[r2SCAN] Pd4 Rb2 S17 U6 (P4/mnc): ρ = 6.14 g/cm^3
[r2SCAN] Ag2 Ba1 Ca2 (Cmc2₁) (remark: metallic, and in good metals electrons carry most of the heat): ratio of bulk modulus to shear modulus = 2.99, longitudinal sound velocity vL = 2.98 km s⁻¹, transverse speed of sound = 1.44 km s⁻¹, average elastic wave velocity vm = 1.61 km s⁻¹, Debye temp. = 149 K, κL,min = 0.31 W/mK
[HSE06] Cl6 Na1 Tl1 W1 (P-31c): calculated band-gap energy = 1.4 eV
[r2SCAN shifted to the HSE06 gap] Zn2(PO4)(OH) (Pnnm): refractive index for 589 nm light polarised parallel to the a-axis = 1.66, refractive index at 589 nm for light polarized along b = 1.67, refractive index along the c axis at 589 nm = 1.66 [experiment: Zn2(PO4)(OH) (P-1): refractive index 1.66 (at 589 nm, least principal value); Zn2(PO4)(OH) (phase not stated): refractive index 1.705 (at 589 nm, middle principal value)]